Compound	Symmetry	System	Theory	V/N [Å^3/atom]	experimental value
rhombohedral cesium lead nickel fluoride Cs4PbNi3F12	R-3m	-	PBE+U	19	-
trigonal ordered W0.5Mo0.5Se2	P-3m1	at 6 GPa	GFN1-xTB (tight binding)	18	-
cubic intermetallic Ni3Pd	Fm-3m	-	DFT (PBE)	12	-
monoclinic Al6P2As3Sb	Cm	uniaxial strain ε = +1.6% along [001]	DFT (r2SCAN)	23	-
SnGeSi4N8	Pm	+3% biaxial strain in the (001) plane	DFT (PBE)	12	-
rhombohedral FeBiO3	R3c	at 10 GPa	DFT (PBE)	12	FeBiO3 (R3c) at ambient pressure: volume = 12.36 Å³/atom (296 K, diffraction)
cubic intermetallic Al3Ni	Pm-3m	-	PBE+SOC	14	-
monoclinic lithium copper cobalt oxide LiCuCo2O4	C2/m	-	RPBE	10	-